SrAg2PbGe (space group Imm2); r2SCAN; ρ 7.935 g/cm^3; mean NN distance 2.822 Å; unit-cell parameter a 4.346 Å; cell parameter along the b axis 4.602 Å; lattice constant c 12.20 Å; mean bond length between the Pb site and its 4 nearest neighbours 2.857 Å
AlB2-type TiB2; rSCAN; cell volume per atom 8.5 Å³/atom [measured: volume = 8.55 Å³/atom (diffraction)]
Zr2VTiSi4 (space group #6); PBEsol; cell volume per atom 15.6 Å³/atom
MnAl2S2Se2 (space group P1); M08-HX; theoretical bandgap 5.51 eV
Ag2ZnSiO4 (space group #7), +3% (001) biaxial strain, out-of-plane dimension fixed; PBEsol (remark: without LO-TO splitting); highest phonon wavenumber at q = 0 (without LO–TO splitting) 857 cm^-1
ScSbSeTe2 (space group C2/m); rVV10; lowest q = 0 optical phonon frequency ν_opt (minus sign if imaginary) 39.23 cm^-1
CsIrO2 (space group #166); LDA; theoretical Eg (direct) 1.531 eV
InPbS3 (space group #162); LDA; cell volume per atom 26.7 Å³/atom
RbLiTeBr6 (space group #149); r2SCAN (remark: without LO-TO splitting); highest phonon wavenumber at q = 0 (without LO–TO splitting) 250 cm^-1
Hf2RuZn (space group #123); PBEsol; direction-averaged resistivity scaling figure of merit (ρ0λ) 24.07 10⁻¹⁶ Ω m²; (ρλ)_ab 26.54 10⁻¹⁶ Ω m²; ρλ figure of merit for c-axis transport 20.31 10⁻¹⁶ Ω m²; νH 0.307; longitudinal sound velocity vl (polycrystalline) 4.459 km s⁻¹; transverse wave speed cT in a polycrystalline solid 2.353 km s⁻¹
CsInBr3 (space group #44); DD-RSH-CAM; theoretical bandgap 5.28 eV
SrCaRuH6 (space group #216); LDA; B0 61 GPa